DFT results

| compound | symmetry | case | theory | conduction band minimum below the vacuum level [eV] | experiment |
|---|---|---|---|---|---|
| Ta2O5 | Cmmm | (010) surface, 12.9 Å film | LDA | 5.06 | Ta2O5 (phase not stated): electron affinity = 3.3 eV |
| (11-20) B2NP surface | #156 | film thickness 7.2 Å | r²SCAN | 3.77 | - |
| 2H-WS2 | - | two-dimensional structure, 1L nanosheet | r²SCAN | 3.87 | WS2 (R3m): electron affinity = 3.62 eV (film, 1 layer, inverse photoemission with UPS) |
| (100) ordered Mg0.5Zn0.5O surface | #31 | film thickness 9.9 Å | HSE06@PBE | 3.47 | - |